DFT results

With PET-OMat-S (machine-learned potential), we obtain for CoAuLa2Sb4 (P-4m2, No. 115) (+0.75% biaxial strain in the (001) plane) an average volume per atom of 26 A^3/atom.
Calculations on PtMg2Li (Fm-3m, No. 225) (-0.5% biaxial strain in the (001) plane) with PET-OMAD-S (machine-learned potential) yield an average volume per atom of 16 A^3/atom.
Calculations on NiTi3Si4 (Pm, No. 6) (+0.75% uniaxial strain along [001]) with MACE-MPA-0 (machine-learned potential) yield an average volume per atom of 14 A^3/atom.
With PBEsol, we obtain for AlGa2ScN4 (P3m1, No. 156) an effective mass of electrons of 0.25 mₑ.
With PBEsol, we obtain for inverse trirutile WCr2O6 (spins ferromagnetic) a lattice constant a of 4.568 angstrom, a unit-cell parameter c of 8.811 angstrom, a mass density of 6.933 g/cm³ and an average nearest-neighbor distance of 1.931 angstrom. Measurements on WCr2O6 (P42/mnm) find a = 4.583, c = 8.853 Å (4 K, neutron powder diffraction) and a density of 6680 kg/m³.
With PBEsol, we obtain for CoIr7Ti4 (C2/m, No. 12) (on the lattice of Sc4Ir7Co) a near-Fermi-level density of states (DOS, window half-width ≈ 0.4 eV) of 1.325 states/eV per atom.
Calculations on R8 germanium (+1.6% biaxial strain in the (0001) plane) with PBE (remark: doubtful: the average over energy may be far from the value at the Fermi level itself, and can even change the other way) yield a near-Fermi-level density of states (DOS, window half-width ≈ 0.2 eV) of 0.143 states/eV per atom.
With PBEsol, we obtain for orthorhombic zinc germanium nitride a lattice constant a of 5.444 angstrom, a b lattice parameter of 6.409 angstrom, a unit-cell parameter c of 5.187 angstrom, a mass density of 6.094 g/cm³, an average nearest-neighbor distance of 1.899 angstrom and a minimum distance from Ge to its nearest neighbors of 1.857 angstrom. Experimentally, it has a = 5.467, b = 6.446, c = 5.191 Å (powder XRD, on the paper's own axes).
Calculations on Cd2MnO4 (I41/acd) with PBE+U yield a magnetic moment of 0.4 μB/atom.
With PBE, we obtain for PtIr2CoSi4 (Pm) a near-Fermi-level density of states (DOS, window half-width ≈ 0.2 eV) of 0.265 states/eV per atom.
With PET-MAD-S 1.6 (machine-learned potential), we obtain for Cu6TeSe5 (P3m1) (-1% biaxial strain in the (0001) plane) an average volume per atom of 20 A^3/atom.
With SevenNet-0 (machine-learned potential), we obtain for InCuAgPt (Pmmm, No. 47) an average volume per atom of 17 A^3/atom.
With PET-OMat-S (machine-learned potential), we obtain for Fe2PtNi (P2/m) a formation energy per atom of -0.1 eV per atom.
Calculations on InSbSeTe2 (R3m, No. 160) with LDA yield a VRH shear modulus G of 17.45 GPa, a Young's modulus E in the Hill approximation of 46.30 GPa, an elastic tensor component C11 of 83.88 GPa, an elastic tensor component C12 of 35.38 GPa, an elastic tensor component C13 of 32.72 GPa and an elastic tensor component C33 of 48.38 GPa.
With HSE06@PBE, we obtain for SnSiO4 (C2221, No. 20) a calculated smallest valence-to-conduction band gap at the same k-point of 4.859 eV.
Calculations on γ-titanium aluminide (+1.2% biaxial strain in the (100) plane) with PBEsol yield a near-Fermi-level density of states (DOS, window half-width ≈ 0.2 eV) of 0.910 states/eV per atom, a mean carrier speed at the Fermi energy of 3.705 10⁵ m/s, an energy difference ΔE with respect to the unstrained lattice of 3.272 meV per atom and a ⟨σ_∥⟩ (tension positive) of 2.751 GPa.